{"formula": "aluminum oxide bromide", "sg": "Pca21", "xc": "DFT-HSE06", "calculated energy gap [eV]": 4.4}
{"formula": "zinc-blende GaN", "sg": "F-43m", "xc": "DFT-PBE", "cell volume per atom [Å³ per atom]": 12, "lab value": "GaN (P63mc): volume = 11.52 Å³/atom (diffraction)"}